## CN2Ti3 in P-3m1
DFT (PBE) results
volume: 9.8 Å³/atom

## magnesium cobalt titanium oxide MgCoTi2O6 in R3, [1-100] axis strained uniaxially by +3.6%
DFT (PBE) results
volume: 10.6 Å³/atom

## zincblende OZn
DFT (PBEsol) results
volume: 11.8 Å³/atom
experiment: OZn (P63mc): volume = 11.90 Å³/atom (293 K, diffraction)

## BiNO2Sr in I4/mcm
PET-OMAD-S (machine-learned potential) results
volume: 14.8 Å³/atom

## W3MoO12 in P4/mmm, +1.2% biaxial strain in the (110) plane
DFT (r2SCAN) results
volume: 14.0 Å³/atom

## ordered Sn0.5Si0.5O2 in P21/c, at 8 GPa
PET-MAD-S 1.6 (machine-learned potential) results
volume: 9.4 Å³/atom

## intermetallic MnFeCo3Pt3 in R-3m
WC results
volume: 12.9 Å³/atom

## La3NbO7 in Cmcm, -2.4% uniaxial strain along [100]
DFT (r2SCAN) results
volume: 14.9 Å³/atom
experiment: unstrained La3NbO7 (Cmcm): volume = 15.01 Å³/atom (diffraction)

## tantalum vanadium carbide Ta4VC5 in R-3m
DFT (PBE) results
volume: 10.8 Å³/atom

## ordered Hf0.375Ti0.625N in P2/m, under biaxial strain of +2% in the (001) plane
DFT (PBEsol) results
volume: 10.4 Å³/atom

## Sn4SiGe3 in P3m1
DFT-LDA results
volume: 26.9 Å³/atom

## barium strontium titanium oxide Ba2SrTi3O9 in Pm, under biaxial strain of +0.8% in the (001) plane
DFT (PBE) results
volume: 13.2 Å³/atom

## white tin (Sn), under biaxial strain of +1.5% in the (001) plane
DFT (PBEsol) results
volume: 27.2 Å³/atom
experiment: unstrained Sn (I41/amd): volume = 27.05 Å³/atom (diffraction)

## ordered Zr0.5Ti0.5O2 in Pmn21, under biaxial strain of -0.5% in the (001) plane
DFT (PBE) results
volume: 11.8 Å³/atom

## scandium copper gallium oxide ScCu2GaO4 in P-3m1
LDA+U results
volume: 11.5 Å³/atom

## alpha-MnS, under biaxial strain of +2.4% in the (001) plane
MACE-MPA-0 (machine-learned potential) results
remark: not the ground state
volume: 17.4 Å³/atom
experiment: unstrained MnS (Fm-3m): volume = 17.82 Å³/atom (diffraction)

## O3SZr2 in Pmm2
DFT (PBE) results
volume: 16.9 Å³/atom

## FH2La in P6/mmm
DFT (PBEsol) results
volume: 17.1 Å³/atom

## ordered In0.5Ga0.5As in P3m1
PET-OMat-S+D3(BJ) (machine-learned potential) results
volume: 25.8 Å³/atom

## O2Si in P6222
Tersoff (force field) results
volume: 14.3 Å³/atom
experiment: volume = 13.23 Å³/atom (diffraction)

## Rb2FBr in P4/mbm, +0.5% uniaxial strain along [100]
DFT (r2SCAN) results
volume: 30.6 Å³/atom

## zirconium vanadium iridium silicide ZrV2IrSi4 in Pm
DFT (PBEsol) results
volume: 14.3 Å³/atom

## InGaSTe in Fmmm, at 2 GPa
PET-OMat-S (machine-learned potential) results
volume: 26.1 Å³/atom

## SSb2SeTe in R3m, under biaxial strain of -2.25% in the (0001) plane
PBE+D3(BJ) results
volume: 26.3 Å³/atom